Computed values

* Co1 Ho3 O6 in Cmc2$_{1}$: r²SCAN+U (remark: 4f moments left out) largest atomic magnetic moment 2.78 μ_B, spontaneous magnetization 0.36 T, E(lowest non-FM order) − E(FM) 1 meV per magnetic atom
* In7 Se20 W1 in P1: r²SCAN+rVV10 largest atomic magnetic moment 1.47 μ_B, spontaneous magnetization 0.00 T, E(lowest non-FM order) − E(FM) -21 meV per magnetic atom
* Bi1 Br4 Gd3 O4 in Amm2: DFT (r2SCAN) (remark: the magnetic order is undecided) largest atomic magnetic moment 6.86 μ_B, spontaneous magnetization 0.00 T, E(lowest non-FM order) − E(FM) -3 meV per magnetic atom
* eta-Mn$_{3}$N$_{2}$: DFT (r2SCAN) largest atomic magnetic moment 3.39 μ_B, spontaneous magnetization 0.00 T, absolute spin polarisation at the Fermi level 0.00 %, E(lowest non-FM order) − E(FM) -263 meV per magnetic atom; vs lab value: ordered moment 3.4 μB (for Mn, 11 K, neutron powder diffraction)
* Al1 Co4 Fe1 in P3m1: DFT (r2SCAN) largest atomic magnetic moment 2.99 μ_B, spontaneous magnetization 1.65 T, absolute spin polarisation at the Fermi level 57 %, E(lowest non-FM order) − E(FM) 96 meV per magnetic atom
* O4 W1 Zr1 in I4$_{1}$/amd: r²SCAN+U largest atomic magnetic moment 1.13 μ_B, spontaneous magnetization 0.37 T, E(lowest non-FM order) − E(FM) 2 meV per magnetic atom
* Li24 Nb7 O32 W1 in Cm: DFT (r2SCAN) (remark: the magnetic order is undecided) largest atomic magnetic moment 0.33 μ_B, spontaneous magnetization 0.02 T, E(lowest non-FM order) − E(FM) 0.0 meV per magnetic atom
* NiGaO3 in P-1: r²SCAN+U (remark: the magnetic order is undecided) largest atomic magnetic moment 1.03 μ_B, spontaneous magnetization 0.00 T, E(lowest non-FM order) − E(FM) -3 meV per magnetic atom
* Cd2 Ni1 O6 Te1 in P2$_{1}$/c: r²SCAN+U largest atomic magnetic moment 1.72 μ_B, spontaneous magnetization 0.00 T, E(lowest non-FM order) − E(FM) -4 meV per magnetic atom
* O5 S1 V1 in P4/nmm: hybrid DFT (HSE06) (remark: the magnetic order is undecided) largest atomic magnetic moment 0.70 μ_B, spontaneous magnetization 0.14 T, E(lowest non-FM order) − E(FM) 0.0 meV per magnetic atom
* O48 Pb15 V1 Zr16 in P1: DFT (r2SCAN) largest atomic magnetic moment 0.83 μ_B, spontaneous magnetization 0.01 T
* Rb3BaNb4(PO4)8 in C2/m: DFT-PBEsol (remark: the magnetic order is undecided) largest atomic magnetic moment 0.12 μ_B, spontaneous magnetization 0.02 T, absolute spin polarisation at the Fermi level 94 %
* C2 Cr1 Sc1 in Pnma: DFT (r2SCAN) (remark: the magnetic order is undecided) largest atomic magnetic moment 0.31 μ_B, spontaneous magnetization 0.09 T, absolute spin polarisation at the Fermi level 31 %, E(lowest non-FM order) − E(FM) 2 meV per magnetic atom
* N1 Nd2 in R-3m: r²SCAN+rVV10 (remark: 4f moments left out) largest atomic magnetic moment 0.07 μ_B, spontaneous magnetization 0.11 T, absolute spin polarisation at the Fermi level 13 %
* C2 Cr2 V1 in Cmcm: DFT (r2SCAN) largest atomic magnetic moment 1.83 μ_B, spontaneous magnetization 0.00 T, absolute spin polarisation at the Fermi level 0.00 %, E(lowest non-FM order) − E(FM) -117 meV per magnetic atom
* Ge7 Sn24 Te32 W1 in R3m: r²SCAN+rVV10 largest atomic magnetic moment 2.14 μ_B, spontaneous magnetization 0.02 T, absolute spin polarisation at the Fermi level 79 %, E(lowest non-FM order) − E(FM) 30 meV per magnetic atom
* Lu2 Mn3 Si5 in P4/mnc: DFT (r2SCAN) (remark: the magnetic order is undecided) largest atomic magnetic moment 2.25 μ_B, spontaneous magnetization 0.13 T, absolute spin polarisation at the Fermi level 12 %, E(lowest non-FM order) − E(FM) -44 meV per magnetic atom
* Fe8Co2Ga in C2/m: DFT (r2SCAN) largest atomic magnetic moment 2.84 μ_B, spontaneous magnetization 2.24 T, absolute spin polarisation at the Fermi level 32 %, E(lowest non-FM order) − E(FM) 78 meV per magnetic atom
* La3 Si1 in Pnma: DFT (r2SCAN) (remark: the magnetic order is undecided) largest atomic magnetic moment 0.15 μ_B, spontaneous magnetization 0.09 T, absolute spin polarisation at the Fermi level 9 %, E(lowest non-FM order) − E(FM) 0.0 meV per magnetic atom
* Bi7 O48 Ru16 Ta1 in P-31m: DFT (r2SCAN) largest atomic magnetic moment 1.33 μ_B, spontaneous magnetization 0.00 T, E(lowest non-FM order) − E(FM) -65 meV per magnetic atom
* F6 Rb2 W1 in P-3m1: DFT (r2SCAN) (remark: the magnetic order is undecided) largest atomic magnetic moment 0.92 μ_B, spontaneous magnetization 0.16 T, E(lowest non-FM order) − E(FM) 0.0 meV per magnetic atom
* Y2C electride in R-3m: r²SCAN+rVV10 largest atomic magnetic moment 0.02 μ_B, spontaneous magnetization 0.05 T, absolute spin polarisation at the Fermi level 7 %
* Au8 Ce3 In4 Y1 in R-3m: DFT (r2SCAN) (remark: the magnetic order is undecided) largest atomic magnetic moment 0.92 μ_B, spontaneous magnetization 0.00 T, absolute spin polarisation at the Fermi level 0.00 %, E(lowest non-FM order) − E(FM) -2 meV per magnetic atom
* Ga1 Ti6 Zn1 in P-6m2: DFT (r2SCAN) (remark: the magnetic order is undecided) largest atomic magnetic moment 0.23 μ_B, spontaneous magnetization 0.07 T, absolute spin polarisation at the Fermi level 0.00 %